Simulation summary

We ran r2SCAN meta-GGA on VPdS2 (space group #166) and found that its atomic volume is 16.0 A^3/atom. We ran vdW-DF3-opt2 on Heusler TiFe2Sn (space group #225) and found that its atomic volume is 13.5 A^3/atom. When TiFe2Sn (Fm-3m) is measured, the volume is 13.96 Å³/atom (diffraction). When zinc-blende BeSe (space group F-43m) (+1.5% biaxial strain in the (001) plane) is calculated with r2SCAN meta-GGA, the atomic volume is 17.6 A^3/atom. We ran r2SCAN meta-GGA on Rb3Cr3TeS5 (space group Cm) and found that its atomic volume is 23.2 A^3/atom. When Sc4Zr2Cr2ON (space group #139) is calculated with DFT (PBEsol), the atomic volume is 16.6 A^3/atom. When Zr2Ti3VC6 (space group #123) is calculated with GAM, the atomic volume is 10.9 A^3/atom. When MgAl (space group Pm-3m) is calculated with rSCAN, the atomic volume is 19.0 A^3/atom. When chalcopyrite CuGaS2 is calculated with r2SCAN meta-GGA, the atomic volume is 18.6 A^3/atom. In experiments on CuGaS2 (I-42d), the volume is 18.72 Å³/atom (diffraction). When SrLaPd2As2 (space group #164) is calculated with r2SCAN meta-GGA, the atomic volume is 23.1 A^3/atom. When NaPbIrH6 (space group #156) is calculated with PET-MAD-S 1.6 (machine-learned potential), the atomic volume is 12.6 A^3/atom. We ran r2SCAN meta-GGA on HgZnSSe (space group Pmm2) and found that its atomic volume is 24.2 A^3/atom. We ran r2SCAN meta-GGA on Sr2MnO3 (space group #71) and found that its atomic volume is 14.7 A^3/atom. When HfTiTe4 (space group P2/m) is calculated with r²SCAN+D3(BJ), the atomic volume is 28.9 A^3/atom. When WRu2Zn (space group P4/mmm) is calculated with r²SCAN+D3(BJ)-ATM+SOC, the atomic volume is 14.0 A^3/atom. We ran OFR2 on Au2Cu3 (space group I4/mmm) and found that its atomic volume is 13.7 A^3/atom. We ran DFT (PBEsol) on Co2TaSi3 (space group #115) and found that its atomic volume is 13.7 A^3/atom.